Simulation summary

## MoPt (Pmma), -0.8% biaxial strain in the (010) plane
MS-PBEl results
density of states within about 0.2 eV of the Fermi energy: 0.673 states/eV per atom
Fermi velocity averaged over the Fermi surface: 3.850 10⁵ m/s
strain energy: 4.310 meV per atom
average in-plane stress (tensile positive): -5.439 GPa

## monoclinic Au2Ga2Se3S (Cm)
DFT-r2SCAN results
mass density: 6.405 g/cm^3
avg. NN distance rNN: 2.369 angstrom
a: 7.884 angstrom
b-axis length: 7.901 angstrom
lattice parameter c: 7.706 angstrom
cell angle beta (conventional cell): 119.9 °

## hexagonal NbCu2 (P6/mmm), cell parameters taken from NbAu2
MS-PBEl results
density of states within about 0.2 eV of the Fermi energy: 0.383 states/eV per atom
Fermi velocity averaged over the Fermi surface: 4.217 10⁵ m/s

## orthorhombic CaScZn4 (Pmmm), (001) biaxial strain, ε = +2%
r²SCAN+D3(BJ) results
cell volume per atom: 18.9 Å3/atom

## rhombohedral AsGa2Al2N5 (R3m)
TPSS results
density of states within about 0.2 eV of the Fermi energy: 0.483 states/eV per atom

## Cd2HgZn3Se6 (P3m1), on the lattice of Cd2HgZn3S6
EV93 results
calculated energy band gap: 1.26 eV

## monoclinic Li2CdSnS3Se (Cm)
PET-MAD-S 1.6 (machine-learned potential) results
arithmetic mean of the Voigt and Reuss shear moduli: 17.70 GPa
Hill Young's modulus EH: 46.26 GPa
Poisson's ratio (Voigt–Reuss–Hill average): 0.307
aggregate compressional wave velocity VP: 4.136 km s⁻¹
polycrystalline transverse sound velocity: 2.183 km s⁻¹
Debye temperature ΘD from the average sound velocity: 253.8 K

## hexagonal MgLaSn (P6_3/mmc)
DFT-HSE06 results
cell volume per atom: 27.6 Å3/atom

## Mg4Pd6SbAs (C2/m)
r²SCAN+SOC results
remark: doubtful: it includes the strain energy of another functional's geometry
ΔHf: -0.61 eV atom⁻¹

## hexagonal La2O3 (P-3m1)
DFT-HSE06 results
calculated min. direct gap: 5.404 eV
lab value: La2O3 (C-form, Ia-3): optical gap = 5.6 eV (film, onset of strong absorption, UV absorption edge)

## orthorhombic LiFeCl4 (Cmmm)
PBE0 results
cell volume per atom: 22.6 Å3/atom

## SrNb2O6 (C2/m)
DFT-r2SCAN results
cell volume per atom: 14.7 Å3/atom
lab value: SrNb2O6 (P21/c): volume = 13.18 Å³/atom (diffraction)

## 2H-NbS2 (P63/mmc), +3% uniaxial strain along [11-20], other dimensions held
revTPSS results
density of states within about 0.2 eV of the Fermi energy: 0.950 states/eV per atom

## tetragonal CaLiBi (I4/mmm)
DFT-HSE06 results
compression modulus: 33 GPa

## cubic HfAuAl (F-43m), +1% (001) biaxial strain, out-of-plane dimension fixed
DD-r²SCANH results
calculated energy band gap: 0.94 eV

## zircon-type lutetium(III) phosphate (I4_1/amd), P = 4 GPa
DFT-PBEsol results
cell volume per atom: 11.1 Å3/atom
lab value: LuPO4 (I41/amd) at ambient pressure: volume = 11.40 Å³/atom (diffraction)

## monoclinic MgCu2SiS2Te2 (C2)
DFT-r2SCAN results
total (electronic + ionic) dielectric constant: 9.9

## orthorhombic TaVNi6 (Cmmm), under uniaxial strain of +1% in the [100] direction
HISS results
cell volume per atom: 11.3 Å3/atom

## cubic LaYGaZn (F-43m)
DFT-r2SCAN results
mass density: 6.077 g/cm^3
avg. NN distance rNN: 3.182 angstrom
a: 7.347 angstrom
average Zn-site bond length (8 nearest neighbors): 3.182 angstrom

## Y2Cu3Al (Cm)
MACE-MPA-0 (machine-learned potential) results
ΔHf: -0.34 eV atom⁻¹

## cubic Sr2LuPO6 (Fm-3m)
DFT-PBEsol results
compression modulus: 178 GPa

## ZrInSn (Cmcm)
vdW-DF-cx results
remark: doubtful: it includes the strain energy of another functional's geometry
ΔHf: -0.44 eV atom⁻¹

## SiCl3 (R-3), at 2 GPa
HSE06+D3 results
cell volume per atom: 25.9 Å3/atom

## orthorhombic Mg2ZrO4 (Imma)
DFT-r2SCAN results
total (electronic + ionic) dielectric constant: 13.0

## reidite (zirconium(IV) silicate)
DFT (LDA) results
remark: doubtful: it includes the strain energy of another functional's geometry
ΔHf: -3.64 eV atom⁻¹
lab value: ZrSiO4 (I41/amd): formation enthalpy = -2024 kJ/mol (298 K, NIST-JANAF thermochemical tables)

## trigonal WMo2O8 (P-3m1)
DFT (LDA) results
remark: doubtful: it includes the strain energy of another functional's geometry
ΔHf: -2.21 eV atom⁻¹

## trigonal SnPtS2Se2 (P-3m1), (0001) biaxial strain, ε = -1%
HISS results
calculated min. direct gap: 2.345 eV

## rhombohedral CdHg3STe3 (R3m)
Stillinger-Weber (force field) results
arithmetic mean of the Voigt and Reuss shear moduli: 17.58 GPa
Hill Young's modulus EH: 46.90 GPa
C11: 72.92 GPa
C12: 36.39 GPa
C13: 32.63 GPa
C33: 74.33 GPa

## rhombohedral InAl4P5 (R3m), (0001) biaxial strain, ε = +0.5%
DFT-r2SCAN results
a: 3.947 angstrom
lattice parameter c: 48.07 angstrom
mass density: 2.900 g/cm^3
avg. NN distance rNN: 2.381 angstrom
distance from indium to the closest atom in its first coordination shell: 2.485 angstrom
maximum first-shell bond length around indium: 2.552 angstrom

## tetragonal Cs4TlF5 (I4)
r²SCAN+D4 results
cell volume per atom: 25.8 Å3/atom

## trigonal TaPtS3Se (P3m1)
SCAN+rVV10 results
density of states within about 0.2 eV of the Fermi energy: 0.627 states/eV per atom

## orthorhombic Y2CuAgSn (Amm2)
vdW-DF3-opt2 results
cell volume per atom: 22.0 Å3/atom